Calculated properties

PbGe$_3$SSe$_3$ (Cm)
functional: MGGAC
calculated band gap: 0.5 eV

Ca$_2$V$_2$O$_7$ (calcium pyrovanadate) (C2/m), (110) slab, 11.2 Å film
functional: GW (G0W0@PBE)
calculated band gap: 6.6 eV
measured: bulk Ca2V2O7 (P-1): band gap = 2.67 eV (powder, UV-visible absorption edge)

ZrPtGa$_2$ (Pnma)
functional: HSE12
calculated band gap: 0.0 eV

Mg$_3$LaY$_2$Ir$_3$ (Amm2)
functional: r²SCAN
calculated band gap: 0.0 eV